Calculated properties

crystal & space group & case & method & result & experimental value \\
\hline
ordered MoTe0.75S1.25 & P1, #1 & - & HSE06@PBE & calculated largest eigenvalue gap in the neighborhood of the Fermi level 1.038 eV; calculated ε(lowest unoccupied) − ε(highest occupied) 1.038 eV & - \\
α-Si3N4 & P31c & neutral Si interstitial, 28-atom cell & DFT-PBE & calculated largest eigenvalue gap in the neighborhood of the Fermi level 1.888 eV; calculated ε(lowest unoccupied) − ε(highest occupied) 0.811 eV & undoped Si3N4 (P31c): optical gap 5.6 eV (powder, diffuse reflectance edge) \\
AlInO3 & C2/m, #12 & neutral Al-on-In antisite, 30-atom simulation cell & PBE0@PBE & calculated largest eigenvalue gap in the neighborhood of the Fermi level 4.930 eV; calculated ε(lowest unoccupied) − ε(highest occupied) 4.930 eV & - \\
ordered AlP0.2As0.8 & I-4m2, #119 & substitutional Pb on the Al site (site 3 of 3), 1 out of 25 & PBE0 & calculated largest eigenvalue gap in the neighborhood of the Fermi level 1.455 eV; calculated ε(lowest unoccupied) − ε(highest occupied) 1.186 eV; largest local spin magnetic moment μ_spin 0.111 Bohr magnetons & - \\